HSEsol predicts that the yttrium scandium nitride YSc2N3 (Immm, no. 71) (+1% uniaxial strain along [100]) has a calculated band-gap energy of 0.84 eV.

PET-OMat-S (machine-learned potential) predicts that the iridium nickel silicide Ir2NiSi6 (I4/mmm, no. 139) has an elastic modulus C44 of 45.76 GPa.

CHGNet 0.3.0 (machine-learned potential) gives MnO (R-3m) (remark: doubtful) a V/N of 11.4 Å³ per atom. In the lab, MnO (Fm-3m) shows a volume of 10.97 Å³/atom (diffraction).

HSE06@PBE predicts that ordered LiAlSi0.5Ge1.5O6 (P1, no. 1) has a calculated band-gap energy of 5.47 eV.

GGA-PBEsol gives the strontium indium titanium oxide SrIn2TiO6 (R32, no. 155) (on the lattice of SrLa2TiO6) an average distance from each atom to its closest neighbor of 2.040 Å and an average In-site bond length (6 nearest neighbors) of 2.399 Å.

LDA (VWN) gives intermetallic CoCu2Al3 (Fmm2, no. 42) a density of states N(E) averaged over approximately E_F ± 0.2 eV of 0.498 states/eV per atom.

rev-vdW-DF2 gives platinum ditelluride (P-3m1, no. 164) a V/N of 25.1 Å³ per atom. Experimentally, it has a volume of 24.43 Å³/atom (diffraction).

GGA-PBEsol predicts that a nanosheet of ordered Sn0.5Ge0.5Se (+1.2% biaxial strain in its plane) (remark: doubtful: the k-points may have missed a band edge, or a crossing of bands) has an electron effective mass of 0.50 mₑ.

GW (G0W0@PBEsol) gives Mg2CdZnO4 (P3m1) (at 1.5 GPa) a calculated minimum direct energy gap of 2.182 eV.

rigid-ion Morse (force field) gives GeSi3O8 (Immm) a V/N of 8.6 Å³ per atom.

AM05 gives Li2InSn (Fm-3m) a density of states N(E) averaged over approximately E_F ± 0.2 eV of 0.298 states/eV per atom.

GGA-PBEsol gives orthorhombic PtSi (Pnma) (-1.2% biaxial strain in the (001) plane) a density of states N(E) averaged over approximately E_F ± 0.2 eV of 0.243 states/eV per atom, an energy difference ΔE with respect to the unstrained lattice of 4.081 meV atom⁻¹ and a mean biaxial stress (tension positive) of -3.569 GPa.